Computed values

crystal & symmetry & measured & method & remark & result \\
\hline
Lu6WO12 & R-3 & - & Boltzmann equation in r2SCAN & - & fraction of the phonon thermal conductivity carried by interband tunneling at room temperature (r2SCAN BTE) 11.67 %; max-to-min anisotropy ratio of the phonon thermal conductivity at room temperature from r²SCAN BTE calculations 1.28; smallest eigenvalue of the κ$_{L}$ tensor at room temperature (r2SCAN-BTE) 3.68 W/(m K); average frequency-normalised phonon linewidth at room temperature (Boltzmann transport, r2SCAN) 2.44 %; orientation-averaged phonon thermal conductivity at room temperature from r²SCAN Boltzmann transport calculations 4.03 W/(m K); average lattice thermal conductivity at room temperature for a grain size of 20 nm (r2SCAN) 1.93 W/(m K) \\
La$_{3}$Ge$_{2}$Cl (011) surface & Immm & - & r²SCAN & - & WF 2.92 eV \\
MgIn2S4 & Imma & - & HSE06 & - & calculated E$_{g}$ 1.98 eV \\
NaGaGe$_{2}$O$_{6}$ clinopyroxene & - & - & HSE06 & - & E$_{f}$ -1.83 eV per atom \\
SrSiO$_{3}$ & Pm$\bar{3}$m & - & r²SCAN & - & calculated E$_{g}$ 3.75 eV \\
YAgS$_{2}$ & R3m & - & HSE06+D3 & without LO-TO splitting & highest Γ-point phonon frequency 352 cm^-1 \\
Cu$_{2}$ZnSiSe$_{3}$S & Cm & - & r2SCAN+rVV10 & - & mass per unit volume 5.08 g cm⁻³; E$_{hull}$ (compound itself excluded from the hull) 9 meV atom⁻¹; cohesion energy 3.76 eV per atom \\
In$_{2}$SnO$_{5}$ & I4$_{1}$/amd & - & r²SCAN & - & r2SCAN phonon thermal conductivity in the a direction at room temperature from Boltzmann transport theory 3.09 W/(m K); κ$_{L}$ along b at room temperature (r2SCAN, phonon BTE) 3.09 W/(m K); phonon thermal conductivity along the c axis at room temperature from r2SCAN Boltzmann transport calculations 1.23 W/(m K); r2SCAN BTE mean free path Λ$_{50}$ at 50% thermal conductivity accumulation at room temperature 4.3 nm; isotope-pure κ$_{ph}$ at room temperature, averaged over directions (BTE, r2SCAN) 2.47 W/(m K); relative weight of four-phonon processes in the scattering of heat-conducting phonons at room temperature (r2SCAN Boltzmann transport) 28.4 % \\
AlHf$_{4}$N$_{3}$ (10$\bar{1}$3) surface & P6$_{3}$/mmc & - & r²SCAN & - & surface energy 2.18 J/m² \\
Cu$_{2}$InAlSe$_{4}$ & I$\bar{4}$ & - & r2SCAN+rVV10 & - & E$_{f}$ -0.63 eV per atom \\
Nb$_{4}$VO$_{12}$ & P1 & - & r2SCAN+U & the magnetic order is undecided & magnetic moment per atom 0.06 μB/atom \\
TaW$_{2}$C$_{2}$ & R$\bar{3}$m & - & r²SCAN & - & mass per unit volume 15.96 g cm⁻³; E$_{hull}$ (compound itself excluded from the hull) 118 meV atom⁻¹; cohesion energy 8.05 eV per atom; N(E$_{F}$) 0.34 per eV per atom \\
farringtonite (Mg$_{3}$(PO$_{4}$)$_{2}$) & - & volume 12.18 Å³/atom (diffraction) & HSE06 & - & mean atomic volume 12.3 Å³ per atom \\
W$_{2}$Si & I4/mcm & - & r²SCAN & - & electron-phonon resistivity at 300 K 22.8 μΩ-cm \\
Tb$_{3}$GaTe$_{2}$ & Immm & - & r²SCAN & - & K$_{0}$ 62 GPa \\
La$_{4}$Os$_{6}$O$_{19}$ & I23 & - & r²SCAN & - & maximum on-site magnetic moment 0.63 μB; magnetization 0.06 T; absolute spin polarisation at the Fermi level 94 %; energetic preference for ferromagnetism over the lowest-lying alternative ordering -29 meV per magnetic atom \\
PtSeS & P3m1 & - & HSE06 & - & calculated smallest valence-to-conduction band separation at the same k-point 1.23 eV \\
Mg$_{3}$CdS$_{4}$ & P$\bar{4}$3m & - & r2SCAN+rVV10 & - & mean atomic volume 23.1 Å³ per atom \\
Sc2Mo3O12 & Pbcn & - & r2SCAN with independent particles and HSE06's gap, at 589 nm & - & birefringence Δn at 589 nm for a photon energy below the direct gap 0.011; real part of the refractive index at 589 nm (provided the direct gap exceeds the photon energy) 1.90 \\
La$_{7}$Rh$_{5}$ & C2/m & - & r2SCAN with the coupling to phonons & - & r2SCAN electronic specific heat coefficient γ, including any spin-orbit correction 26.43 mJ/(mol K²) \\
AgGa$_{2}$AsSe$_{2}$ & I$\bar{4}$m2 & - & Boltzmann equation in r2SCAN+rVV10 & - & fraction of the phonon thermal conductivity carried by interband tunneling at room temperature (r2SCAN BTE) 6.42 %; r2SCAN+rVV10 anisotropy ratio (max/min) of the lattice thermal conductivity at room temperature 2.91; κ$_{lat}$ along the lowest-conductivity axis (T = 300 K, r2SCAN+rVV10) 0.77 W/(m K); r2SCAN+vdW average phonon linewidth-to-frequency ratio at room temperature 3.9 %; orientation-averaged phonon thermal conductivity at room temperature from r²SCAN Boltzmann transport calculations 1.75 W/(m K) \\
Zr$_{3}$N (11$\bar{2}$3) surface & R$\bar{3}$c & - & r²SCAN & - & WF 3.74 eV \\
TiGeSi & Fdd2 & - & r²SCAN & - & E$_{f}$ -0.43 eV per atom \\
LiTa2Se4 & Pnnm & - & r2SCAN+rVV10 & - & net transport spin polarization along the majority-spin direction 0.00 %; root-mean-square Fermi speed ⟨v_F²⟩^(1/2) 3.49 10⁵ m/s; smallest unscreened plasma frequency for any polarisation direction 1.30 eV; resistivity–mean free path product 27.5 10⁻¹⁶ Ω m²; best-axis resistivity scaling figure of merit ρ$_{0}$ × λ 19.2 10⁻¹⁶ Ω m²; product of bulk resistivity and mean free path along the least favourable axis 89.2 10⁻¹⁶ Ω m² \\